DFT results

- GaCo$_3$C in Pm$\bar{3}$m, S-for-C substitution, 1 in 7: r²SCAN unit-cell parameter a 3.739 Å, mean dopant-site bond length (CN = 6) 2.084 Å, ΔV/V (per-atom volumes) 3.490 %
- AlGe$_{13}$C$_2$ in Cm, middle pair: r²SCAN unit-cell parameter a 12.69 Å, lattice parameter b 14.93 Å, c 9.184 Å, shortest Al–Al distance 3.202 Å
- NbSe$_2$ in Cm: r2SCAN+D3(BJ) unit-cell parameter a 5.989 Å, lattice parameter b 3.456 Å, c 6.684 Å
- Ga$_4$N$_2$PAs in Amm2, Sb-for-As substitution, 1 in 6: r²SCAN unit-cell parameter a 3.577 Å, lattice parameter b 7.166 Å, c 10.07 Å, mean dopant-site bond length (CN = 4) 2.472 Å, ΔV/V (per-atom volumes) 1.187 %
- Cu$_7$Pd$_3$ in C2/m: r²SCAN unit-cell parameter a 13.30 Å, lattice parameter b 3.739 Å, c 5.197 Å, crystal density 10.09 g/cc, mean nearest-neighbour distance 2.559 Å, β (conventional cell) 103.3 °
- chalcopyrite AlAgTe$_2$, Hg-for-Ag substitution, 1 in 8: r²SCAN unit-cell parameter a 6.466 Å, c 11.96 Å, mean dopant-site bond length (CN = 4) 2.958 Å, ΔV/V (per-atom volumes) 1.593 %
- NbHf$_2$S$_3$Te$_3$ in P3m1, Sb-for-Te substitution (site 2 of 3), 1 in 12: r2SCAN+D3(BJ) unit-cell parameter a 3.664 Å, c 19.24 Å, mean dopant-site bond length (CN = 3) 2.889 Å, ΔV/V (per-atom volumes) -0.808 %
- B2 AlPd, Bi-for-Al substitution, 1 in 16: r²SCAN unit-cell parameter a 3.086 Å, mean dopant-site bond length (CN = 8) 2.847 Å, ΔV/V (per-atom volumes) 3.461 %
- B19 VPt in Pmma: r²SCAN unit-cell parameter a 4.379 Å, lattice parameter b 2.680 Å, c 4.777 Å, crystal density 14.57 g/cc, mean nearest-neighbour distance 2.665 Å, min. internuclear distance 2.665 Å [measured: a = 4.413, b = 2.693, c = 4.767 Å (X-ray powder diffraction, on the paper's own axes)]
- Zr$_2$Hf$_3$S$_8$Te$_2$, two-dimensional crystal: r²SCAN unit-cell parameter a 3.734 Å, lattice parameter b 16.21 Å, distance between the outermost atomic planes 4.047 Å
- BiIrO$_4$, thin film exposing the (001) face, about 7 Å thick (on the ordered crystal's own axes): GGA-PBEsol unit-cell parameter a 5.470 Å, lattice parameter b 7.502 Å, mean nearest-neighbour distance 1.967 Å, distance between the outermost atomic planes 6.389 Å
- zinc-blende Si$_{0.5}$Ge$_{0.5}$, Be-for-Si substitution, 1 in 16: r²SCAN unit-cell parameter a 5.521 Å, mean dopant-site bond length (CN = 4) 2.242 Å, ΔV/V (per-atom volumes) -1.188 %
- ZnAg$_2$La$_3$ in P4/mmm: r²SCAN unit-cell parameter a 3.797 Å, c 11.35 Å, crystal density 7.080 g/cc, mean nearest-neighbour distance 3.269 Å, min. internuclear distance 3.233 Å
- Ba$_5$O$_4$ in I4/m: r²SCAN unit-cell parameter a 8.862 Å, c 5.572 Å, crystal density 5.697 g/cc, mean nearest-neighbour distance 2.671 Å, min. internuclear distance 2.656 Å
- Pt$_4$La$_3$ in R$\bar{3}$: r²SCAN unit-cell parameter a 13.94 Å, c 5.825 Å [measured: a = 13.8, c = 5.83 Å (rhombohedral Pu3Pd4-type, hexagonal setting, powder XRD)]
- Sr2Zn5Ge3 in Cmm2, Al substituting for Zn (next to 1 Ge and 4 Zn), 1 in 15: r²SCAN unit-cell parameter a 6.083 Å, lattice parameter b 6.092 Å, c 10.82 Å, mean dopant-site bond length (CN = 5) 2.595 Å, ΔV/V (per-atom volumes) 0.533 %
- LiNbO3-type MgTiO3 in R3c, Ba substituting for Ti, 1 in 14: GGA-PBEsol unit-cell parameter a 5.121 Å, c 13.80 Å, mean dopant-site bond length (CN = 3) 2.301 Å, ΔV/V (per-atom volumes) 2.823 %
- Sc2Ni9Ga in P4/mmm, Zn substituting for Ni (site 3 of 4), 1 in 36: r²SCAN unit-cell parameter a 3.668 Å, c 10.71 Å, mean dopant-site bond length (CN = 12) 2.625 Å, ΔV/V (per-atom volumes) 0.495 %
- LiSbS in P2$_1$/m: r²SCAN unit-cell parameter a 4.492 Å, lattice parameter b 4.398 Å, c 7.138 Å, crystal density 3.787 g/cc, mean nearest-neighbour distance 2.444 Å, β (conventional cell) 91.04 °
- GaTa$_4$GeC$_2$ in Amm2: r²SCAN unit-cell parameter a 12.90 Å, lattice parameter b 3.187 Å, c 5.526 Å, crystal density 13.01 g/cc, mean nearest-neighbour distance 2.328 Å, mean bond length at the Ge site for 12-fold coordination 2.942 Å
- MoVSe4 in P-3m1, Bi substituting for V, 1 in 6: rVV10 unit-cell parameter a 3.425 Å, c 25.91 Å, mean dopant-site bond length (CN = 6) 2.875 Å, ΔV/V (per-atom volumes) 3.544 %
- MoW$_4$Ge$_5$Si$_5$ in P1, As-for-Ge substitution (next to 2 Ge, 3 Si and 5 W), 1 in 10: r²SCAN unit-cell parameter a 4.625 Å, lattice parameter b 6.537 Å, c 8.008 Å, mean dopant-site bond length (CN = 10) 2.681 Å, ΔV/V (per-atom volumes) 0.211 %
- Co$_4$FeZr in F$\bar{4}$3m: r²SCAN unit-cell parameter a 6.738 Å
- Al$_3$Zn$_3$Ta$_2$ in Pmmm, Ag-for-Zn substitution (next to 4 Al, 4 Ta and 4 Zn), 1 in 12: r²SCAN unit-cell parameter a 3.928 Å, lattice parameter b 3.969 Å, c 7.795 Å, mean dopant-site bond length (CN = 12) 2.799 Å, ΔV/V (per-atom volumes) 0.781 %